Benchmark for C16 Zr2Ni

Band gap. Calculations give 0.00 eV with LDA (VWN), 0.00 eV with HISS+SOC, 0.00 eV with LAK, 0.00 eV with PBEsol, 0.00 eV with HLE17, 0.00 eV with vdW-DF3-opt2, 0.00 eV with HSE06, 0.00 eV with PBE, 0.00 eV with r2SCAN, 0.00 eV with HSE12s, 0.00 eV with LDA, 0.00 eV with BLYP, 0.00 eV with r²SCAN+SOC and 0.00 eV with AM05. Measurements give 0 eV (a metal, no gap).

Debye temperature. Calculations give 196 K with r²SCAN+rVV10, 214 K with rVV10, 179 K with LAK, 206 K with PBE, 192 K with r2SCAN, 195 K with RPBE, 227 K with PBEsol, 183 K with vdW-DF2, 205 K with BEEF-vdW, 229 K with PBE+D3, 237 K with LDA, 192 K with r²SCAN+D4, 239 K with revPBE+D3 and 226 K with vdW-DF-cx. In the lab it is 221 K (calorimetric, ac calorimetry), 240 K (polycrystal, calorimetric, relaxation calorimetry) and 198 K (single crystal, from elastic constants, pulse-echo-overlap elastic constants at 4.2 K).

Bulk modulus. Calculations give 126 GPa with MS2, 112 GPa with RPBE, 123 GPa with r2SCAN, 120 GPa with PBE, 121 GPa with rVV10, 114 GPa with revPBE, 112 GPa with LAK, 139 GPa with LDA, 118 GPa with BEEF-vdW, 111 GPa with BLYP, 130 GPa with PBEsol, 124 GPa with r²SCAN+D4, 123 GPa with RPA, on the r²SCAN structure and 127 GPa with optB86b-vdW. Measurements give 119 GPa (CuAl2 (C16) type, extrapolated to 0 K).